crystal; symmetry; case; measured; method; result
PNO; Cc, #9; (001)-plane biaxial strain: -1.5%; -; HSE06 hybrid DFT; theoretical minimum vertical band gap 7.359 eV
Hf3Ge3N8; R-3m, #166; (11-20)-plane biaxial strain: -3%; -; PBE0; theoretical minimum vertical band gap 3.434 eV
BaB2ZrO6; R-3, #148; -; -; HSE06 hybrid DFT; theoretical minimum vertical band gap 6.170 eV
MgTe; R-3m, #166; -2% uniaxial strain parallel to [11-20]; unstrained MgTe (F-43m): band gap = 3.6 eV; DSH; theoretical minimum vertical band gap 3.719 eV
Ag2ZrCl6; R-3; +2% biaxial strain in the (0001) plane, other dimensions held; -; DFT-LDA; theoretical minimum vertical band gap 2.600 eV
CaF2; Fm-3m; +1.12% shear strain between [110] and [001]; unstrained CaF2 (Fm-3m): smallest direct gap = 12.1 eV (far-UV reflectance); r2SCAN meta-GGA; theoretical minimum vertical band gap 8.286 eV
Sn2ClF5; I4mm, #107; in the Pb2ClF5 lattice; -; evGW0@PBEsol; theoretical minimum vertical band gap 6.417 eV
AlGaMgSe2Te2; C2, #5; -; -; GGA-PBEsol; theoretical minimum vertical band gap 1.591 eV
ZrTiO4; C2; +3% biaxial strain in the (001) plane, other dimensions held; unstrained ZrTiO4 (alloy, Pbcn): band gap = 3.65 eV (diffuse reflectance at room temperature); r2SCAN meta-GGA; theoretical minimum vertical band gap 3.699 eV
VBiO4; I41/a, #88; in the InVO4 lattice; -; HSE06 hybrid DFT; theoretical minimum vertical band gap 2.808 eV
B3As2Sb; I-4m2, #119; -; -; GGA-PBEsol; theoretical minimum vertical band gap 0.798 eV
SrGeP2; I-42d, #122; -; -; HSE06 hybrid DFT; theoretical minimum vertical band gap 2.088 eV
Al2PSb; R3m; +0.75% uniaxial strain along [0001]; -; GGA-PBEsol; theoretical minimum vertical band gap 0.518 eV
In4AlPAs4; R3m; -1% uniaxial strain along [11-20]; -; HSE06 hybrid DFT; "theoretical minimum vertical band gap 0.908 eV; strain energy per atom 0.766 meV atom⁻¹; tension-positive uniaxial stress -0.919 GPa"
HfZrO4; P21/m; -; -; HSE06 hybrid DFT; theoretical minimum vertical band gap 6.128 eV
BaKSb; F-43m, #216; -; -; DD-r2SCANH; theoretical minimum vertical band gap 2.304 eV